Task: estimate the DFT (r2SCAN) result for the Cr-Pt compound CrPt [Pmma] (-3% (001) biaxial strain, out-of-plane dimension fixed).
Answer: magnetic moment 0.00 Bohr magnetons per atom

Task: estimate the r²SCAN+D3(BJ) result for the platinum vanadium tin sulfide PtV₂SnS₈ [P2/m].
Answer: magnetic moment 0.18 Bohr magnetons per atom

Q: What does PET-OMat-S (machine-learned potential) give for YSc2AlN4 [Cm]?
A: The bulk modulus K is 167 GPa.

Q: What does DFT (r2SCAN) give for CaGePt₂Si [P4/nmm]?
A: The formation energy is -0.93 eV per atom.

Task: estimate the hybrid DFT (HSE06) result for BaLiPt [P4/nmm] (remark: doubtful: it includes the strain energy of another functional's geometry).
Answer: formation energy -0.62 eV per atom

Task: estimate the r²SCAN+D3(BJ) result for C6H4Br2O2S [Pc] (+2% biaxial strain in the (001) plane, other dimensions held).
Answer: reciprocal of the direction-averaged inverse hole effective mass 6.087 m_0, strain energy E_s 0.597 meV/atom and mean biaxial stress (tension positive) 0.339 GPa

Measurements on unstrained Sr2MnWO6 (P21/c) find an ordered moment of 4.54 μB (for Mn, 2.4 K, neutron powder diffraction).
Task: estimate the DFT (PBEsol) result for the strontium manganese tungsten oxide Sr₂MnWO₆ [P2₁/c] ((100) biaxial strain, ε = +0.8%) (remark: not the ground state).
Answer: largest single-site spin moment (m_max) 4.149 Bohr magnetons, strain energy E_s 1.103 meV/atom and mean biaxial stress (tension positive) 1.762 GPa

Task: estimate the DFT (r2SCAN) result for Ba6SnO8 [Fm-3m].
Answer: formation energy -2.65 eV per atom

Task: estimate the DFT (PBEsol) result for the beryllium zinc telluride BeZnTe₂ [Cm].
Answer: cell volume per atom 24.9 A^3/atom

Task: estimate the DFT (PBEsol) result for C₅Si₂TiV₂ [P3m1] ((0001) biaxial strain, ε = +0.5%) (remark: doubtful: the average over energy may be far from the value at the Fermi level itself, and can even change the other way).
Answer: DOS near E_F (about ±0.2 eV) 0.462 states/eV per atom

In the lab, unstrained NiO (R-3m) shows a band gap of 4.0 eV (powder, O K-edge x-ray emission and absorption).
Q: What does PBEsol+SOC give for the nickel oxide NiO [R3̄m] (uniaxial strain ∥ [11̄00]: +0.75%)?
A: The theoretical E_gap is 0.69 eV.

Task: estimate the BLYP result for BaFeNiP2 [F222] (remark: doubtful: it includes the strain energy of another functional's geometry).
Answer: formation energy -0.73 eV per atom

When unstrained AuSn4 (Aea2) is measured, the volume is 24.84 Å³/atom (diffraction).
Task: estimate the DFT (PBEsol) result for eta-AuSn4 [Ccce] (+3.6% uniaxial strain along [100]).
Answer: cell volume per atom 25.2 A^3/atom

Task: estimate the rVV10 result for C₄H₉NO₂Se [P1̄] (uniaxial strain ∥ [010]: -1%).
Answer: cell volume per atom 9.0 A^3/atom

Q: What does HISS give for Nb2In [I4/mmm]?
A: The theoretical E_gap is 0.00 eV.

Task: estimate the DFT (r2SCAN) result for the tantalum niobium carbide TaNbC₂ [C2/m].
Answer: mass per unit volume 9.421 g/cm³, average nearest-neighbor distance 2.130 Å, lattice constant a 10.93 Å, cell length b 3.696 Å, c 6.419 Å and interaxial angle β in the conventional cell 125.9 degrees

Q: What does DFT (PBEsol) give for the Ti-Ru compound Ti₅Ru₃ [Im3̄m]?
A: The theoretical E_gap is 0.00 eV.

Task: estimate the PET-OMat-S (machine-learned potential) result for the Ti-Fe-Ga compound TiFeGa [I4mm] (lattice parameters set to VFeGa values).
Answer: elastic modulus C44 95.38 GPa, ν (Hill average) 0.390, polycrystalline longitudinal sound velocity 5.655 km s⁻¹, S-wave velocity of the polycrystalline material 2.401 km s⁻¹ and elastic-constant Debye temperature T_D 345.6 K

In the lab, unstrained MgO4W (wolframite, monoclinic, P2/c) shows a band gap of 4.06 eV.
Q: What does hybrid DFT (HSE06) give for wolframite-type MgO₄W [P2/c] ((001) biaxial strain, ε = +0.5%)?
A: The theoretical E_gap is 4.87 eV.

Q: What does hybrid DFT (HSE06) give for the magnesium nickel oxide Mg₇NiO₈ [P4/mmm] (remark: doubtful: it includes the strain energy of another functional's geometry)?
A: The formation energy is -2.69 eV per atom.

Task: estimate the DFT (PBEsol) result for the bismuth iron aluminum oxide Bi₂FeAlO₆ [P4/mmm].
Answer: DOS near E_F (about ±0.2 eV) 0.359 states/eV per atom, spin polarization near E_F -75.34 % and largest single-site spin moment (m_max) 1.148 Bohr magnetons

Task: estimate the PET-OMat-S (machine-learned potential) result for YFeC2 [Cc].
Answer: lowest ω_opt(Γ) (< 0 if imaginary) 126.4 1/cm

Task: estimate the HSE06+D3(BJ) result for Sn2ZrS4Se2 [C2/m] (remark: doubtful).
Answer: reciprocal of the direction-averaged inverse hole effective mass 0.376 m_0

Q: What does rVV10 give for As₂Br₂SSe [Pm]?
A: The theoretical smallest valence-to-conduction band gap at the same k-point is 1.211 eV.